Boltzmann equation in r2SCAN+rVV10 run on tetragonal AgMgAuSiTe₄ (I4̄, no. 82), temperature: 300 finished: mean width of the phonons, as a share of their frequency, at 300 K by the Boltzmann equation in r2SCAN = 14.33 %
Boltzmann equation in the hybrid HSE06, with Si's mass set to 72.6 run on tetragonal SnGeSi₂ (I4̄2d, no. 122), temperature: 300, mass of: Si, mass: 72.6 finished: share of the lattice thermal conductivity that is tunnelling between modes at 300 K by the Boltzmann equation in HSE06, with one element's mass changed = 0.78 %, share of the heat-carrying phonons' scattering that is by four-phonon collisions at 300 K by the Boltzmann equation in HSE06, with one element's mass changed = 6.2 %, free path beyond which half of the heat is carried at 300 K by the Boltzmann equation in HSE06, with one element's mass changed = 405.3 nm, lattice thermal conductivity along a at 300 K by the Boltzmann equation in HSE06, with one element's mass changed = 35.68 W/(m K), lattice thermal conductivity along b at 300 K by the Boltzmann equation in HSE06, with one element's mass changed = 35.68 W/(m K), lattice thermal conductivity along c at 300 K by the Boltzmann equation in HSE06, with one element's mass changed = 32.55 W/(m K)
DFT-HSE06 run on orthorhombic Be₂Ga₂SnO₇ (Cmc2₁, no. 36) finished: calculated least direct gap = 4.13 eV, density = 4.79 g/cm³, energy above competing phases = 96 meV/atom
r2SCAN+rVV10 run on rhombohedral Hf₂Te₃ (R3̄, no. 148), (101̄1) facet finished: surface energy = 0.77 J/m²
Ziman's formula (on r2SCAN's electron-phonon coupling, with PBEsol's spin-orbit correction) run on tetragonal ScZr₃Pd₄Pt₈ (I4/mmm, no. 139), spin-orbit: if heavy finished: rise of the phonon-limited resistivity with temperature at 300 K in r2SCAN, with any correction for spin-orbit coupling = 0.355 % per K
DFT-PBEsol run on cubic Ag₃Sn (Fm3̄m, no. 225) finished: net magnetic moment = 0.00 μB per atom
G₀W₀@r2SCAN run on rhombohedral ZnAl₅Si (R3m, no. 160) finished: lifetime of electrons at 2 eV by G0W0 = 13.4 fs, inelastic mean free path of electrons at 2 eV by G0W0 = 18.7 nm, inelastic mean free path of electrons at 5 eV by G0W0 = 3.9 nm, lifetime of holes at 2 eV by G0W0 = 12.6 fs, inelastic mean free path of holes at 2 eV by G0W0 = 15.4 nm
DFT-r2SCAN run on rhombohedral MoSiC₂ (R3m, no. 160) finished: formation energy = 0.15 eV per atom
DFT-HSE06 run on TiSb2O5 (P21/m) finished: calculated least direct gap = 4.25 eV, calculated band gap with spin-orbit coupling = 4.25 eV, density = 3.88 g/cm³, energy above competing phases = 37 meV/atom
DFT-r2SCAN run on tetragonal Mg₆GeSb (P4/nmm, no. 129) finished: net magnetic moment = 0.00 μB per atom
DFT-r2SCAN run on monoclinic Cu₃GeO₄ (C2/m, no. 12) finished: volume = 11.2 Å³ per atom
DFT-HSE06 run on monoclinic IrPtP₄ (P2₁/c, no. 14) finished: calculated band gap = 0.94 eV
DFT-r2SCAN run on monoclinic LiCaCuSiS₄ (P2₁/c, no. 14), (010) facet finished: ionization potential = 5.35 eV
DD-RSH-CAM with spin-orbit coupling run on monoclinic LiCdBS₃ (Cc, no. 9) finished: calculated excess of the least direct gap over the band gap by DD-RSH-CAM = 0.15 eV
DFT-r2SCAN run on L10 CoPt finished: volume = 13.3 Å³ per atom [experimental value: volume 13.34 Å³/atom (diffraction)]
B3LYP, of the electrons alone, at long wavelengths run on triclinic CaGe₃Se₄ (P1, no. 1) finished: birefringence = 0.391, refractive index = 2.832